Simulation summary

Crystal	Space group	Case	measured	Method	Result
Cd2ZnTe3	P-3m1	-	-	PBE	mass per unit volume 6.861 g/cm^3; mean nearest-neighbour distance 2.980 Å; length of lattice vector a 4.234 Å; c 10.49 Å; mean distance between the cadmium site and the 6 closest atoms 3.050 Å
Ti2V2Si3Sn	Pm, No. 6	-	-	PBE	mass per unit volume 5.360 g/cm^3; mean nearest-neighbour distance 2.496 Å; length of lattice vector a 5.012 Å; cell length b 3.710 Å; c 6.675 Å; cell angle beta (conventional cell) 90.75 degrees
YSb3Te6	R3m, No. 160	-	-	PBE+D3(BJ)	mass per unit volume 6.367 g/cm^3; mean nearest-neighbour distance 3.018 Å; length of lattice vector a 4.272 Å; c 60.39 Å; mean distance between the yttrium site and the 6 closest atoms 3.060 Å
InGa3Al2N6	P3m1, No. 156	-	-	PBEsol	mass per unit volume 5.455 g/cm^3; mean nearest-neighbour distance 1.934 Å; length of lattice vector a 3.204 Å; c 15.82 Å; mean distance between the nitrogen site and the 4 closest atoms 1.969 Å
ReO3-type tungsten trioxide	-	(001) plane strained biaxially by -2%	unstrained WO3 (P21/c): density 7.16 g/cm³ (crystalline, approximate)	PBE	mass per unit volume 7.091 g/cm^3; mean nearest-neighbour distance 1.890 Å; min. W–1NN distance 1.879 Å; longest center-to-vertex distance in the W coordination polyhedron 1.923 Å; out-of-plane strain ε⊥ for the (001) orientation 0.293 %
La5Si3	I4/mcm, No. 140	-	density 5.828 g/cm³ (X-ray), a = 7.95, c = 14.04 Å (Cr5B3 type)	PBE	mass per unit volume 5.792 g/cm^3; mean nearest-neighbour distance 3.014 Å; length of lattice vector a 8.013 Å; c 13.91 Å; average distance from the La site to the atoms in its nearest-neighbour shell 3.201 Å
Cu2Cd3Sn3O8	C2	-	-	r2SCAN	mass per unit volume 6.712 g/cm^3; mean nearest-neighbour distance 1.990 Å; length of lattice vector a 7.903 Å; cell length b 8.137 Å; c 7.300 Å; cell angle beta (conventional cell) 91.41 degrees
CuHgO2	P3m1	-	-	LDA	mass per unit volume 9.331 g/cm^3; mean nearest-neighbour distance 1.967 Å; length of lattice vector a 3.203 Å; c 5.930 Å; mean distance between the mercury site and the 4 closest atoms 2.225 Å
beta-silicon nitride	P63/m, No. 176	-	density 3.187 g/cm³ (β, theoretical density from lattice), a = 7.595, c = 2.902 Å (β, X-ray diffraction)	PBEsol	mass per unit volume 3.177 g/cm^3; mean nearest-neighbour distance 1.737 Å; length of lattice vector a 7.627 Å; c 2.911 Å; shortest Si nearest-neighbor distance 1.734 Å
PVSe4	P-6m2, No. 187	-	-	PBE+D3(BJ)	mass per unit volume 5.529 g/cm^3; mean nearest-neighbour distance 2.515 Å; length of lattice vector a 3.285 Å; c 12.78 Å; mean distance between the phosphorus site and the 6 closest atoms 2.549 Å
Rb4CuSbBr3	P-6m2, No. 187	-	-	PBE	mass per unit volume 2.978 g/cm^3; mean nearest-neighbour distance 3.302 Å; length of lattice vector a 10.27 Å; c 4.684 Å; mean distance between the antimony site and the 2 closest atoms 2.342 Å
orthorhombic lead fluoride	-	-	density 8.24 g/cm³ (α, orthorhombic), a = 6.447, b = 3.902, c = 7.651 Å (cotunnite (alpha), powder, 300 K, Pnma setting, x-ray diffraction, on the paper's own axes)	PBE	mass per unit volume 7.998 g/cm^3; mean nearest-neighbour distance 2.441 Å; length of lattice vector a 6.580 Å; cell length b 3.950 Å; c 7.834 Å; mean distance between the lead site and the 7 closest atoms 2.570 Å
Ge2C	P3m1, No. 156	-	-	PBEsol	mass per unit volume 5.851 g/cm^3; mean nearest-neighbour distance 2.099 Å; length of lattice vector a 3.226 Å; c 19.81 Å; average distance from the Ge site to the atoms in its nearest-neighbour shell 2.224 Å
BaSrV2O6	P-6m2	-	-	PBE	mass per unit volume 5.209 g/cm^3; mean nearest-neighbour distance 2.126 Å; length of lattice vector a 5.734 Å; c 4.734 Å; mean distance between the strontium site and the 12 closest atoms 2.912 Å
barium stannate (BaSnO3)	Imma, No. 74	initial structure: Pnma	BaSnO3 (perovskite type, Pm-3m): density 7.232 g/cm³ (X-ray cell volume)	PBEsol	mass per unit volume 7.201 g/cm^3; mean nearest-neighbour distance 2.223 Å; length of lattice vector a 5.831 Å; cell length b 8.245 Å; c 5.833 Å; shortest Sn nearest-neighbor distance 2.062 Å
Li2ClI	Amm2, No. 38	-	-	rev-vdW-DF2	mass per unit volume 3.045 g/cm^3; mean nearest-neighbour distance 2.554 Å; length of lattice vector a 3.877 Å; cell length b 3.831 Å; c 12.94 Å; average distance from the Li site to the atoms in its nearest-neighbour shell 3.038 Å
thiospinel CuTi2S4	Fd-3m, No. 227	(001) plane strained biaxially by -2%	-	r2SCAN	mass per unit volume 3.921 g/cm^3; mean nearest-neighbour distance 2.282 Å; min. Cu–1NN distance 2.224 Å; longest center-to-vertex distance in the Cu coordination polyhedron 2.224 Å; out-of-plane strain ε⊥ for the (001) orientation 2.080 %
FePd3PtNi3	P-4m2	-	-	PBEsol	mass per unit volume 12.11 g/cm^3; mean nearest-neighbour distance 2.556 Å; length of lattice vector a 3.725 Å; c 7.375 Å; mean distance between the palladium site and the 12 closest atoms 2.647 Å
KYIrO4	I4mm, No. 107	-	-	PBEsol	mass per unit volume 7.034 g/cm^3; mean nearest-neighbour distance 2.068 Å; length of lattice vector a 3.866 Å; c 12.14 Å; average distance from the Y site to the atoms in its nearest-neighbour shell 2.110 Å
MoReS2Te2	Pmn21, No. 31	-	-	r²SCAN+D3(BJ)	mass per unit volume 7.733 g/cm^3; mean nearest-neighbour distance 2.491 Å; length of lattice vector a 3.258 Å; cell length b 6.066 Å; c 13.07 Å; mean distance between the molybdenum site and the 8 closest atoms 2.664 Å
ScTaInC	P-3m1, No. 164	P3m1-type order, 0% pairs of dissimilar atoms	-	PBEsol	mass per unit volume 8.871 g/cm^3; mean nearest-neighbour distance 2.419 Å
YGaP2	P-4m2, No. 115	-	-	PBE	mass per unit volume 3.527 g/cm^3; mean nearest-neighbour distance 2.509 Å; length of lattice vector a 4.106 Å; c 6.160 Å; mean distance between the yttrium site and the 4 closest atoms 2.699 Å
Ir2CoPdSi8	R-3m	-	-	PBE	mass per unit volume 7.111 g/cm^3; mean nearest-neighbour distance 2.399 Å; length of lattice vector a 3.977 Å; c 39.61 Å; mean distance between the iridium site and the 8 closest atoms 2.467 Å
NaCl-type sodium bromide	-	-	density 3.2 g/cm³ (single crystal, 293 K), a = 5.97 Å (rock-salt, 298 K)	PBEsol	mass per unit volume 3.291 g/cm^3; mean nearest-neighbour distance 2.961 Å; length of lattice vector a 5.922 Å; mean distance between the sodium site and the 6 closest atoms 2.961 Å
In5NSb4	R3m	-	-	PBE	mass per unit volume 5.524 g/cm^3; mean nearest-neighbour distance 2.665 Å; length of lattice vector a 4.491 Å; c 55.52 Å; mean distance between the nitrogen site and the 4 closest atoms 2.512 Å
AlBNAs	Cm, No. 8	-	-	r²SCAN+rVV10	mass per unit volume 3.846 g/cm^3; mean nearest-neighbour distance 1.776 Å; length of lattice vector a 15.99 Å; cell length b 2.989 Å; c 4.587 Å; cell angle beta (conventional cell) 93.39 degrees
Cs2TeBrF6	Fm-3m, No. 225	-	-	r2SCAN	mass per unit volume 3.952 g/cm^3; mean nearest-neighbour distance 2.412 Å; length of lattice vector a 9.956 Å; mean distance between the tellurium site and the 6 closest atoms 2.005 Å
La2Ti2O5Te	P4/mmm, No. 123	-	-	PBEsol	mass per unit volume 6.304 g/cm^3; mean nearest-neighbour distance 2.204 Å; length of lattice vector a 4.077 Å; c 9.211 Å; mean distance between the tellurium site and the 2 closest atoms 2.768 Å
cupric oxide (CuO)	P63/mmc, No. 194	-	CuO (monoclinic, C2/c): density 6.45 g/cm³ (293 K)	r2SCAN	mass per unit volume 5.218 g/cm^3; mean nearest-neighbour distance 1.836 Å; length of lattice vector a 3.180 Å; c 17.34 Å; average distance from the O site to the atoms in its nearest-neighbour shell 2.176 Å
CoPtPd	P3m1, No. 156	-	-	PBEsol	mass per unit volume 14.70 g/cm^3; mean nearest-neighbour distance 2.581 Å; length of lattice vector a 2.692 Å; c 6.490 Å; mean distance between the palladium site and the 12 closest atoms 2.697 Å
Sr2InTaO6	P21/c, No. 14	-	a = 5.733, b = 5.74 Å (X-ray powder diffraction, on the paper's own axes)	r2SCAN	mass per unit volume 6.976 g/cm^3; mean nearest-neighbour distance 2.115 Å; length of lattice vector a 5.746 Å; cell length b 5.777 Å; c 9.951 Å; cell angle beta (conventional cell) 125.2 degrees
gamma-TiAl	P4/mmm	-	TiAl (tetragonal P4/mmm): a = 2.831, c = 4.067 Å (phase in multiphase Ta-doped Ti-Al alloy, XRD Rietveld refinement); TiAl (γ, tetragonal, P4/mmm): density 3.84 g/cm³	r2SCAN	mass per unit volume 3.870 g/cm^3; mean nearest-neighbour distance 2.810 Å; length of lattice vector a 2.810 Å; c 4.066 Å; shortest Al nearest-neighbor distance 2.810 Å